DFT results

1. (100)-oriented AcAsS surface (No. 99): DFT (r2SCAN) E_surf 0.66 J/m2
2. Sr₇W₅O₂₂ (No. 2): hybrid DFT (HSE06) calculated min. direct gap 4.17 eV, calculated band gap with SOC 4.14 eV, volumetric mass density 5.83 g cm⁻³, energy relative to competing phases 41 meV atom⁻¹
3. Na₂GeO₃ (No. 36): r²SCAN, Reuss's bound at 300 K bulk modulus (Reuss bound) at 300 K calculated with r²SCAN 55.5 GPa
4. AlGe14Si (R3m): DFT (r2SCAN) net spin moment 0.00 μ_B/atom
5. ZrN (No. 194), spin-unpolarized: r²SCAN+rVV10 calculated electronic band gap 0.00 eV; vs observed: ZrN (NaCl type, Fm-3m): band gap 0 eV (a metal, no gap)
6. kagome FeSn (P6/mmm), (20-21) surface: DFT (r2SCAN) electron work function 4.24 eV; vs observed: FeSn (hexagonal kagome (alternating Fe3Sn and Sn2 layers), P6/mmm): work function 4.1 eV (film, (0001) face, secondary electron cut-off photoemission)
7. CdCl₂·H₂O (No. 12): r²SCAN+rVV10 E_form -1.20 eV per atom; vs observed: CdCl2(H2O) (Pnma): formation enthalpy -164.13 kcal/mol (298 K)
8. Ta₃Au₂N₂ (No. 194): DFT (r2SCAN) volumetric mass density 16.72 g cm⁻³, crystal binding energy relative to isolated atoms 6.39 eV per atom, D(E_F) 0.639 per eV per atom
9. antiperovskite Fe₃ZnC: OFR2 volumetric mass density 7.81 g cm⁻³, D(E_F) 0.65 per eV per atom
10. Ni₄CdGa₃Bi (No. 129): DFT (PBEsol) net spin moment 0.00 μ_B/atom
11. CrTe7O16 (P1): DFT (r2SCAN) volume per atom 14.4 Å³ per atom
12. LiMgVO₄ (No. 82): r²SCAN+U shear modulus G 28 GPa, Young's modulus E 71 GPa